Calculated properties

* Hg3Cd2MgS6 in Cm: PET-OMAD-S (machine-learned potential) volume 24.6 Å³ per atom
* CoNiSi4 in C2/m: PBE volume 13.1 Å³ per atom
* RuPd in C2/m: MACE-MPA-0 (machine-learned potential) volume 14.4 Å³ per atom
* Pb3HgS4 in Pm-3m: PBEsol volume 24.4 Å³ per atom
* PtRbCsI6 in F-43m: SevenNet-0+D3(BJ) (machine-learned potential) volume 39.2 Å³ per atom
* ordered AlSe0.5S0.5 in R3m: PBE+D3(BJ) volume 22.9 Å³ per atom
* rhombohedral GaLaO3: PBEsol volume 11.7 Å³ per atom [experiment: volume = 11.91 Å³/atom (diffraction)]
* norsethite MgBaC2O6 in R-3m: SevenNet-l3i5 (machine-learned potential) volume 12.7 Å³ per atom [experiment: volume = 12.21 Å³/atom (diffraction)]
* L12 SnPd3 in Pm-3m: PBE volume 16.5 Å³ per atom [experiment: volume = 15.71 Å³/atom (diffraction)]
* Ga2PN in P-4m2: PET-MAD-S 1.6 (machine-learned potential) volume 15.5 Å³ per atom
* Ru6NbTaTi4 in Amm2: PET-OMAD-S (machine-learned potential) volume 14.6 Å³ per atom
* Ga2In3P3As2 in Cm: PBE volume 25.2 Å³ per atom